weberite-type calcium pyroantimonate by DFT-PBEsol -> average volume per atom 12.8 Å³ per atom; vs experimental value: Ca2Sb2O7 (Fd-3m): volume = 12.27 Å³/atom (diffraction)